Formula  Space group  Case  Theory  Atomic volume [Å³ per atom]  experimental value
HfPtS4  P2/m  -0.75% biaxial strain in the (100) plane  PBE+D3(BJ)  20  -
PdNiAs  P-62m  -  DFT (PBE)  14  -
B2 RhAl  -  at 7.5 GPa  PET-MAD-S 1.6 (machine-learned potential)  13  -
MgCd2HgS4  P1  P1 order with 56% unlike pairs  MACE-MPA-0 (machine-learned potential)  26  -
Pb4C3Ge  Amm2  -  PET-MAD-S 1.6 (machine-learned potential)  22  -
Hf2N  P42/mnm  +1.2% biaxial strain in the (001) plane  DFT (PBEsol)  15  -
ordered Sr0.5Ca0.5Pt5  P6/mmm  -  DFT (PBE)  19  -
RbCsMg2F6  P4/mmm  -  PET-MAD-S 1.6 (machine-learned potential)  14  -
AgInPBr  I212121  at 2 GPa  DFT-LDA  26  -
hexagonal diamond Si  P63/mmc  -  PET-OMAD-S (machine-learned potential)  20  Si (Fd-3m): volume = 20.02 Å³/atom (diffraction)
KLaTi2O6  Fm-3m  -  MACE-MPA-0 (machine-learned potential)  12  -
PrZrFeGe4  Cmcm  -  DFT (PBE)  19  -
cubic SrSnO3  Pm-3m  at 16 GPa  PET-OMat-S (machine-learned potential)  13  SrSnO3 (Pnma) at ambient pressure: volume = 13.13 Å³/atom (diffraction)
Sr2TiN2Br2  I4/mmm  +1.6% uniaxial strain along [001]  DFT (PBEsol)  20  -
CrFe3O6  R3  +2% biaxial strain in the (0001) plane  PET-OMat-S (machine-learned potential)  11  -
layered hexagonal ScN  -  -  revPBE  14  ScN (Fm-3m): volume = 10.94 Å³/atom (diffraction)
KLaSn2Te6  P4/mmm  -  PET-OMAD-S (machine-learned potential)  37  -
In3B2AlSb6  C222  -  r2SCAN meta-GGA  28  -
Hf2GeSiTe8  Pmmm  -  DFT (PBE)  32  -
Al4GeSiS10  Pmn21  -  DFT (PBE)  22  -
anatase-type ZrO2  I41/amd  -  WC  14  ZrO2 (P21/c): volume = 11.73 Å³/atom (298 K, diffraction)
c-BN  -  -  PBE+D3(BJ)  6  volume = 5.91 Å³/atom (diffraction)
ZrSi7C8  P3m1  -  GFN1-xTB (tight binding)  12  -
Lu  P63/mmc  -  DFT (PBE)  29  volume = 29.50 Å³/atom (diffraction)